Benchmark for BaNb2O3(PO4)2 (R-3m)

Band gap. Calculations give 1.73 eV with DFT-PBEsol, 2.51 eV with DFT-r2SCAN, 2.07 eV with DFT-PBE, 3.51 eV with DFT-HSE06 and 4.18 eV with G0W0 with spin-orbit coupling. In the lab it is 3.55 eV (powder, UV/Vis spectroscopy).